Simulation summary

Co2AlSi (space group No. 225), (110) plane strained biaxially by +1.6% by vdW-DF2 → atomic volume 11.9 Å3/atom
TaMoSSe3 (space group P3m1) by rev-vdW-DF2 → formation energy per atom -0.80 eV per atom
VCo2Zn (space group No. 225) by vdW-DF-cx → average DOS within approximately ±0.2 eV of the Fermi level 0.856 states/eV per atom, Fermi-surface average of v_F 1.594 10⁵ m/s, spin polarization ratio near the Fermi energy 57.86 %, highest spin magnetic moment among all atomic sites 0.504 Bohr magnetons
ZnSnP2 (space group No. 115) by DFT (LDA) → atomic volume 21.6 Å3/atom
Au3Zn (space group No. 123) by DFT (LDA) → minimum optical phonon frequency ω_min at the Γ point (imaginary modes negative) 64.74 cm⁻¹
CsKOsO4 (space group No. 82) by HISS+SOC → minimum optical phonon frequency ω_min at the Γ point (imaginary modes negative) 58.12 cm⁻¹
CaMg2P2O8 (space group No. 147) by WC → bulk modulus B_0 90 GPa
wurtzite AlN (space group P63mc), +2.25% shear strain between [0001] and [11-20] by DFT-HSE06 → calculated bandgap 5.59 eV; vs observed: unstrained AlN (2H, P63mc): band gap 6.2 eV (300 K)
zinc blende AlP (space group No. 216), (111) plane strained biaxially by -1.5% by DFT-r2SCAN → minimum optical phonon frequency ω_min at the Γ point (imaginary modes negative) 447.7 cm⁻¹, one-third of the trace of the high-frequency dielectric tensor 7.317, κ_l,avg (300 K) 108.5 W/m-K, κ_lat ⊥ c at 300 K 108.2 W/m-K, phonon thermal conductivity along the c-axis at 300 K 109.0 W/m-K, isotopically pure lattice thermal conductivity κ_pure at 300 K, averaged over x, y and z 108.5 W/m-K; vs observed: unstrained AlP (sphalerite, F-43m): thermal conductivity 92 W/(m K) (300 K); unstrained AlP (zinc-blende, F-43m): electronic permittivity 7.5; unstrained AlP (zincblende, F-43m): thermal conductivity 90 W/(m K) (298 K)
HfIr2Cu (space group I4/mmm) by TM (remark: doubtful: it includes the strain energy of another functional's geometry) → formation energy per atom -0.47 eV per atom
Al2Se5 (space group No. 87), (001) biaxial strain, ε_∥ = +1%, ε_⊥ = 0 by PET-MAD-S 1.6 (machine-learned potential) → strain energy 0.720 meV/atom, half-trace of the in-plane stress tensor (compression negative) 0.442 GPa
PtPd2Mg (space group No. 123) by DFT-r2SCAN → elastic-constant Debye temperature T_D 289.4 K
NaPt2Te3 (space group No. 166) by DFT-r2SCAN → average electron effective mass 0.26 mₑ
Ruddlesden-Popper Ba2SnO4 (space group No. 139), uniaxially strained by -1% along [110] by DFT-r2SCAN → lattice constant a 4.142 Å, unit cell dimension c 13.35 Å, density ρ 6.631 g/cm3, mean nearest-neighbour distance 2.236 Å, shortest Sn nearest-neighbour distance 2.071 Å, maximum first-shell Sn–neighbour separation r_max 2.071 Å; vs observed: Ba2SnO4 (I4/mmm): density 6.4 g/cm³ (nanostructure, experimental, nanocrystalline powder, hydrostatic in toluene); unstrained Ba2SnO4 (K2MgF4 type, I4/mmm): a = 4.14, c = 13.295 Å
Co2FePb (space group Fm-3m) by DFT-r2SCAN → formation energy per atom 0.27 eV per atom
PtSiP2 (space group P-4m2) by DFT-HSE06 (remark: doubtful: it includes the strain energy of another functional's geometry) → formation energy per atom -0.38 eV per atom
Li7TaO6 (space group No. 146), (11-20) plane strained biaxially by -1.5% by DFT-r2SCAN → static ε_r 11.7
Ge4S2SeTe (space group No. 8), under 1 GPa by MACE-MPA-0 (machine-learned potential) → minimum optical phonon frequency ω_min at the Γ point (imaginary modes negative) 59.81 cm⁻¹
Nb5Ga (space group No. 10) by DFT-r2SCAN → formation energy per atom -0.15 eV per atom
BaSBr (space group No. 71) by DFT-PBEsol → bulk modulus B_0 25 GPa
Ga5P4Sb (space group No. 160) by GFN1-xTB (tight binding) → atomic volume 23.7 Å3/atom
K2CaZn2Te4 (space group No. 12) by DFT-PBEsol → calculated minimum direct band gap 1.232 eV
YAgSSe (space group No. 166) by DFT-r2SCAN → density ρ 5.473 g/cm3, mean nearest-neighbour distance 2.697 Å, lattice constant a 4.401 Å, unit cell dimension c 33.41 Å, smallest separation between any silver atom and another atom 2.726 Å
Ruddlesden-Popper Ba2ZrO4 (space group No. 139), +2% [100] uniaxial strain, lateral dimensions fixed by DD-RSH-CAM → calculated bandgap 5.76 eV
alpha-B (space group No. 166) by BEEF-vdW → atomic volume 7.2 Å3/atom; vs observed: volume 7.32 Å³/atom (diffraction)
Lu2RuNi3 (space group No. 166) by r2SCAN-L (remark: doubtful: it includes the strain energy of another functional's geometry) → formation energy per atom -0.42 eV per atom
MgCuLa (space group No. 189) by optB86b-vdW → atomic volume 24.5 Å3/atom
InAl3N4 (space group P3m1), +2.4% biaxial strain in the (0001) plane by PET-MAD-S 1.6+D3(BJ) (machine-learned potential) → atomic volume 11.9 Å3/atom
Li3Tl2Br5 (space group C2/m), +1% biaxial strain in the (001) plane, other dimensions held by DFT-r2SCAN → minimum optical phonon frequency ω_min at the Γ point (imaginary modes negative) 27.29 cm⁻¹, one-third of the trace of the high-frequency dielectric tensor 3.631, long-wavelength refractive index n_∞ averaged over polarisation directions 1.906
HfIn3N4 (space group No. 221) by BLYP (remark: doubtful: it includes the strain energy of another functional's geometry) → mixing energy relative to HfN and InN in the Fm-3m structure 95.15 meV/atom
Cu2SnCl6 (space group No. 146), (0001) plane strained biaxially by -1.5% by RS-DDH → calculated bandgap 2.64 eV
ScZr3C (space group No. 221) by DFT (LDA) → atomic volume 18.9 Å3/atom